* Fe3Ni5Zn2 in P4/mmm, -0.75% biaxial strain parallel to (001): GGA-PBE volume 11.6 Å³ per atom
* Ge4Si in Imma, +1.5% biaxial strain parallel to (001): Tersoff (force field) volume 22.5 Å³ per atom
* KCu3MnS4 in P-43m: optB86b-vdW volume 20.9 Å³ per atom
* M'-type YTaO4, -2.4% biaxial strain parallel to (001): PET-OMat-S (machine-learned potential) volume 12.2 Å³ per atom [lab value: unstrained YTaO4 (P2/c): volume = 12.25 Å³/atom (diffraction)]
* NbN in P63mc: PET-MAD-S 1.6 (machine-learned potential) volume 13.1 Å³ per atom [lab value: NbN (Fm-3m): volume = 10.57 Å³/atom (diffraction)]
* Sc3GaN4 in R-3m: CHGNet 0.3.0 (machine-learned potential) volume 11.1 Å³ per atom
* LaRh2Ge2 in I4/mmm: PET-OMat-S (machine-learned potential) volume 19.0 Å³ per atom
* SiGe9 in Imm2, -0.5% biaxial strain parallel to (100): SevenNet-l3i5 (machine-learned potential) volume 23.2 Å³ per atom
* Sr3NdV4O12 in Cm: PBE+U volume 12.0 Å³ per atom
* AlNi in R-3m: SevenNet-0 (machine-learned potential) volume 12.5 Å³ per atom [lab value: AlNi (Pm-3m): volume = 11.96 Å³/atom (diffraction)]
* SnWS2Se2 in P3m1: PBE+D3(BJ) volume 20.7 Å³ per atom
* HfNiSi2 in P4/mmm: PET-OMat-S (machine-learned potential) volume 14.3 Å³ per atom
* Ta2VMn in P2/m: GGA-PBE volume 15.3 Å³ per atom
* W2AuAl5 in P4/mmm, at 15 GPa: PET-OMAD-S (machine-learned potential) volume 14.1 Å³ per atom
* MoCSi in I4mm: r²SCAN volume 12.5 Å³ per atom
* GeBiSbTe4 in C2/m, -1.6% biaxial strain in the (001) plane: GGA-PBEsol volume 29.3 Å³ per atom
* B2 RhAl: GGA-PBEsol volume 13.3 Å³ per atom
* ZnGeN2 in R3m, at 10 GPa: PET-OMAD-S+D3(BJ) (machine-learned potential) volume 10.7 Å³ per atom [lab value: ZnGeN2 (Pna21) at ambient pressure: volume = 11.40 Å³/atom (diffraction)]
* Al2TeO6 in Cmmm: GGA-PBE volume 10.1 Å³ per atom
* HfTi3Si2Ge2 in Pmmm: BLYP volume 17.5 Å³ per atom
* Pb2HfNbO6 in R3m, at 9 GPa: GGA-PBEsol volume 13.0 Å³ per atom
* Ba2SrHf3O9 in P-3m1: GGA-PBE volume 14.6 Å³ per atom
* W3Mo in P-1: PET-OMAD-S (machine-learned potential) volume 15.6 Å³ per atom
* Co6HfZr2Si6 in C2/m: MS2 volume 13.2 Å³ per atom
* beta-Ge3N4 in P63/m: r²SCAN volume 12.3 Å³ per atom
* ZrSiO4 in F-43m: GGA-PBE volume 23.9 Å³ per atom [lab value: ZrSiO4 (I41/amd): volume = 10.90 Å³/atom (diffraction)]
* ZrGeO4 in Cmmm, +3% uniaxial strain along [100]: PET-OMAD-S (machine-learned potential) volume 11.3 Å³ per atom [lab value: unstrained ZrGeO4 (I41/a): volume = 10.41 Å³/atom (diffraction)]
* WVO4 in P21/c, ferromagnetic: GGA-PBE volume 11.0 Å³ per atom
* AgGaC in F-43m: r²SCAN volume 13.9 Å³ per atom
* MnCoPtNi in Pmmm, -0.75% biaxial strain parallel to (100): MACE-MPA-0 (machine-learned potential) volume 12.8 Å³ per atom
* RuNiAl4 in I4/mmm, -1% biaxial strain parallel to (001): PET-OMat-S (machine-learned potential) volume 15.9 Å³ per atom
* Pt3Fe2Ni5 in P4/mmm: GGA-PBE volume 12.7 Å³ per atom